First-principles data

Q: What does DFT (r2SCAN) give for ScV$_2$O$_4$ [#144]?
A: The compression modulus is 154 GPa.

Q: What does DFT (r2SCAN) give for Nb7Ge2C6 [R-3m]?
A: The D$_{calc}$ is 7.57 g/cm^3, the signed distance to the hull of all other phases (positive above) is 55 meV/atom, the cohesive energy is 7.11 eV/atom and the DOS at E$_F$ is 0.35 per eV per atom.

Task: estimate the r2SCAN+U result for Ni$_2$TiO$_4$ [#227].
Answer: energetic preference for ferromagnetism over the lowest-lying alternative ordering 1 meV per magnetic atom

Q: What does DFT (PBEsol) give for MoBe$_2$ [#227]?
A: The modulus of rigidity is 165 GPa and the modulus of elasticity in tension is 392 GPa.

Q: What does DFT (r2SCAN) give for KScZr$_2$O$_2$N$_2$ [#160]?
A: The enthalpy of formation is -2.44 eV/atom.

Q: What does hybrid DFT (HSE06) give for Ba$_2$Cu$_3$O$_6$ [#94]?
A: The calculated E$_g$ (direct) is 1.94 eV.

Task: estimate the hybrid DFT (HSE06) result for Ag12Ti5SnS18 [P3].
Answer: calculated band gap with SOC 1.55 eV

Task: estimate the DFT (r2SCAN) result for La$_2$Au$_2$Al [#71].
Answer: net magnetic moment μ 0.00 μB/atom

Q: What does r2SCAN+U+rVV10 give for CoCr$_3$Cl$_{12}$ [#12] (remark: the magnetic order is undecided)?
A: The net magnetic moment μ is 0.56 μB/atom.

Q: What does DFT (r2SCAN) give for Ho$_5$Pt$_4$ [#62]?
A: The modulus of rigidity is 19 GPa and the modulus of elasticity in tension is 55 GPa.

Task: estimate the DFT (r2SCAN) result for CsC$_9$(0001) [#191].
Answer: E$_{surf}$ 0.06 J/m2

Task: estimate the DFT (PBEsol) result for BaLaPd$_4$GeSi$_3$ [#11].
Answer: compression modulus 94 GPa

Q: What does r2SCAN+rVV10 give for In$_4$Ga$_3$O$_9$(AsO$_4$) [#148]?
A: The compression modulus is 126 GPa.

Task: estimate the DFT (r2SCAN) result for Ca$_3$N$_2$ [#12].
Answer: area-weighted mean surface energy from the Wulff construction 0.65 J/m2, largest {hkl} Wulff area fraction 43 %, flatness of the equilibrium crystal habit 1.96, elongation of the Wulff shape 1.04, Wulff shape sphericity Ψ 0.84 and formation energy of a 5 nm nanoparticle -0.770 eV/atom

Task: estimate the r2SCAN+rVV10 result for InSb-I(100).
Answer: E$_{surf}$ 0.67 J/m2

Task: estimate the hybrid DFT (HSE06) result for InBrCl$_2$ [#66].
Answer: calculated E$_g$ (direct) 4.18 eV and calculated band gap with SOC 4.13 eV

Task: estimate the DFT (r2SCAN) result for K4Co2W2N7 [P-1].
Answer: net magnetic moment μ 0.07 μB/atom

Q: What does DFT (r2SCAN) give for Fe$_2$Pd$_2$PtAl [#10]?
A: The modulus of rigidity is 68 GPa and the modulus of elasticity in tension is 182 GPa.

Task: estimate the DFT (r2SCAN) result for Hf$_{12}$O$_{23}$(2$\bar{2}$1) [#1] (remark: may be polar).
Answer: E$_{surf}$ 1.39 J/m2

Q: What does DFT (r2SCAN) give for Li$_2$CdSiO$_4$ [#121]?
A: The D$_{calc}$ is 4.23 g/cm^3, the signed distance to the hull of all other phases (positive above) is 13 meV/atom and the cohesive energy is 4.91 eV/atom.

Task: estimate the r2SCAN+rVV10 result for U4N7 [Fd-3m].
Answer: enthalpy of formation -1.65 eV/atom

Task: estimate the DFT (r2SCAN) result for Ti4MoN6 [C2/m] (remark: the magnetic order is undecided).
Answer: net magnetic moment μ 0.02 μB/atom

Q: What does DFT (r2SCAN) give for Ni6Ir15Pt4Ga2 [C2/m] (remark: the magnetic order is undecided)?
A: The highest magnetic moment on any atom is 0.67 μ_B, the magnetization is 0.13 T, the absolute spin polarisation at the Fermi level is 21 % and the energetic preference for ferromagnetism over the lowest-lying alternative ordering is 1 meV per magnetic atom.

Task: estimate the r2SCAN+U result for NbV$_2$O$_6$ [#7].
Answer: enthalpy of formation -2.70 eV/atom

Q: What does DFT (PBEsol) give for TaCu$_6$Ga$_6$ [#71]?
A: The mean atomic volume is 13.4 Å³/atom.

Q: What does DD-RSH-CAM with spin-orbit coupling give for chalcopyrite CuAlS$_2$ [#122]?
A: The calculated energy gap is 3.94 eV.
Experiment gives it a band gap of 3.49 eV (300 K, optical).

Q: What does DFT (r2SCAN) give for Ta$_2$W$_2$Co$_2$PbSn [#63]?
A: The highest magnetic moment on any atom is 1.33 μ_B, the magnetization is 0.00 T, the absolute spin polarisation at the Fermi level is 0.00 % and the energetic preference for ferromagnetism over the lowest-lying alternative ordering is -4.3 meV per magnetic atom.

Task: estimate the DFT (r2SCAN) result for TaNbReIn [#129].
Answer: net magnetic moment μ 0.00 μB/atom

Task: estimate the rev-vdW-DF2 result for SnTe [#92].
Answer: mean atomic volume 32.0 Å³/atom
When SnTe (Fm-3m) is measured, the volume is 31.45 Å³/atom (diffraction).

Q: What does r2SCAN+rVV10 give for the (0001) surface of CsY3Te4 [R-3m]?
A: The vacuum work function is 1.79 eV.

Q: What does DFT (r2SCAN) give for Zn$_8$Al$_7$SbAs$_8$S$_8$ [#160]?
A: The mean atomic volume is 21.8 Å³/atom.

Task: estimate the hybrid DFT (HSE06) result for Ba2ZrNbO6 [R-3m].
Answer: calculated E$_g$ (direct) 0.86 eV